Si7N9 (P21/m); DFT (r2SCAN); compression modulus: 173 GPa
Cs3ScP2O8 (P-3m1); DFT (r2SCAN); compression modulus: 66 GPa
Ta3C2S (R3m); DFT (r2SCAN); compression modulus: 267 GPa
Cu3GeTaNb2O11 (C2/c); DFT (r2SCAN); compression modulus: 204 GPa
BiNa3Sb2Se6 (P-1); DFT (r2SCAN); compression modulus: 21 GPa
Ti2Hf3B8N (P-6m2); DFT (r2SCAN); compression modulus: 258 GPa
W3Mg3Si4O10S6F2 (Cm); r²SCAN+rVV10; compression modulus: 70 GPa
Th6Rb12Se19 (P-1); r²SCAN+rVV10; compression modulus: 31 GPa
VAlMgO4 (Imma); r²SCAN+U; compression modulus: 186 GPa
B20 MnSi (P213); DFT (r2SCAN); compression modulus: 189 GPa [observed: bulk modulus 164 GPa]
CuNi3Ge6 (I4/mmm); DFT (r2SCAN); compression modulus: 122 GPa
PtSrH3 (C2/c); r²SCAN+rVV10; compression modulus: 53 GPa
ScO2 (Immm); DFT (r2SCAN); compression modulus: 140 GPa
MgCd2Sb2 (I41/acd); r²SCAN+rVV10; compression modulus: 40 GPa
HfZrOsPdSb2 (Pmm2); DFT (r2SCAN); compression modulus: 147 GPa
Ti12La2Ba9O36 (P3m1); DFT (r2SCAN); compression modulus: 122 GPa
BiGa2NaKSb7 (Pmn21); r²SCAN+rVV10; compression modulus: 26 GPa
Ta3HfCu3O11 (Cc); r²SCAN+U; compression modulus: 193 GPa
AlFe5S8 (R-3m); DFT (r2SCAN); compression modulus: 84 GPa
Au2Hf (P6222); DFT (r2SCAN); compression modulus: 164 GPa
CdHg2Se2S (Cmc21); r²SCAN+rVV10; compression modulus: 56 GPa
CdIn6As4Se4 (F-43m); r²SCAN+rVV10; compression modulus: 47 GPa
NiMgO3 (R-3); r²SCAN+U; compression modulus: 187 GPa
IrSbS3 (Pnma); DFT (r2SCAN); compression modulus: 56 GPa